δ-CsI3Pb (space group Pnma) by GGA-PBEsol => length of lattice vector a 10.43 angstrom, b-axis length 4.763 angstrom, lattice parameter c 17.64 angstrom, crystal density 5.462 g/cc, average nearest-neighbour interatomic distance 3.294 angstrom, minimum interatomic distance 3.079 angstrom [experiment: a = 8.864, b = 12.484, c = 8.578 Å (295 K, diffraction, on the paper's own axes)]
InGaSe2 (space group Cm) by r²SCAN+rVV10 (remark: doubtful: it relaxed to a cell whose proportions differ from the given one's by over 8%) => atomic volume 25.6 A^3/atom
Nb2SSe2Te, ultrathin sheet by GGA-PBEsol => electron work function 5.38 eV
trigonal C2SiZr (space group P3m1), N-for-C substitution (site 2 of 6), on 1 of 24 sublattice sites by PET-OMat-S (machine-learned potential) => substitutional energy -1.51 eV